First-principles data

ordered Mg0.5Zn0.5O in P-4m2 (-1% biaxial strain in the (001) plane) was studied in GGA-PBE, where its lattice strain Δd/d_0 of the (001) planes equals 1.492 %.

Ba2ZrSnO6 in P4/mmm (-1.5% uniaxial strain along [001]) was studied in PET-MAD-S 1.6 (machine-learned potential), where its volume equals 14.4 Å³/atom.

Within GGA-PBE, GaCuSiO4 in Cc (+3% biaxial strain in the (001) plane) is found to have a minimum optical phonon frequency ω_min at the Γ point (imaginary modes negative) of 86.34 1/cm.

Within PBEsol+U, a free-standing 2D crystal of V2NiO6 (+0.5% biaxial strain in its plane) is found to have an ionisation energy of 6.73 eV.

ZnCu7 in P2/m (-1% uniaxial strain along [100]) was studied in GGA-PBEsol, where its volume equals 11.5 Å³/atom.

WTaO4 in Pmn21 was studied in GGA-PBE, where its volume equals 11.7 Å³/atom.

As measured, SiO2 (P42/mnm) has a volume of 7.75 Å³/atom (diffraction). stishovite (SiO2) in P42/mnm was studied in non-SCC DFTB (tight binding), where its volume equals 7.5 Å³/atom.

Within GGA-PBEsol, ordered Ta0.25Nb0.75C in C2/m is found to have an average of the 6 shortest interatomic distances from the C site of 2.224 angstrom.

Within PBE0@PBE, cubic PtK2Br6 in Fm-3m (+3.6% shear strain between [110] and [001]) is found to have a calculated VBM–CBM gap of 2.77 eV.

Ag3W4 in Fmm2 was studied in PET-OMat-S (machine-learned potential), where its ΔE_f equals 0.39 eV atom⁻¹.

K2CdSiSe4 in I-4 (+0.5% uniaxial strain along [110]) was studied in GGA-PBE, where its calculated lowest direct bandgap equals 2.001 eV.

Experiment gives unstrained ZnS (2H, P63mc) a band gap of 3.91 eV (2 K, gap at Gamma). hexagonal ZnS (+2.4% shear strain between [11-20] and [1-100]) was studied in PBE0@PBE, where its calculated VBM–CBM gap equals 3.90 eV.

TiSn3O8 in Immm was studied in GGA-PBE, where its minimum optical phonon frequency ω_min at the Γ point (imaginary modes negative) equals 98.15 1/cm.

NiAl2 in P-3m1 was studied in rev-vdW-DF2, where its density of electronic states g(E) within roughly 0.2 eV on either side of the Fermi level equals 0.424 states/eV per atom.

Within EAM (force field), Zr2Cu in C2/m (-1.2% biaxial strain in the (010) plane) is found to have an energy relative to the unstrained structure of 2.654 meV atom⁻¹ and a mean in-plane stress (negative in compression) of -1.156 GPa.

Within GGA-PBE, In2GaSb3 in Pm is found to have a shortest bond length from In to its first coordination sphere of 2.824 angstrom and a distance from In to its farthest first-shell neighbor of 2.876 angstrom.

ordered Sn0.25Ge0.625Si0.125 in P3m1 (+1.2% shear strain between [0001] and [11-20]) was studied in MACE-MPA-0 (machine-learned potential), where its energy relative to the unstrained structure equals 0.308 meV atom⁻¹ and its shearing stress (τ) equals 0.319 GPa.

Within GGA-PBE, MoZr3Si4 in Pm is found to have a ΔE_f of -0.73 eV atom⁻¹.

beta-brass (ZnCu) in Pm-3m (at 7.5 GPa) was studied in revPBE+D3(BJ), where its density of electronic states g(E) within roughly 0.2 eV on either side of the Fermi level equals 0.243 states/eV per atom, its mean carrier speed at the Fermi energy equals 13.58 10⁵ m/s, its Drude plasma energy ħω_p averaged over directions equals 9.774 eV and its direction-averaged ρλ equals 7.043 10⁻¹⁶ Ω m².

Within WC, Sn4PbS5 in I4/mmm (+1.6% biaxial strain in the (001) plane) is found to have an energy relative to the unstrained structure of 6.262 meV atom⁻¹ and a mean in-plane stress (negative in compression) of 2.430 GPa.

MnAlO3 in P-1 was studied in GGA-PBE, where its calculated lowest direct bandgap equals 1.345 eV.

ordered Si0.5Ge0.25Sn0.25 in R3m (-0.5% uniaxial strain along [0001]) was studied in PET-MAD-S 1.6 (machine-learned potential), where its volume equals 24.1 Å³/atom.

In experiments on unstrained TiBaO3 (Amm2), the volume is 12.87 Å³/atom (diffraction). orthorhombic perovskite TiBaO3 (+1.2% biaxial strain in the (100) plane) was studied in GGA-PBE, where its volume equals 13.7 Å³/atom.

Within MACE-MPA-0 (machine-learned potential), ZnBe3S2Te2 in R3m is found to have a second-order elastic constant C44 of 31.40 GPa.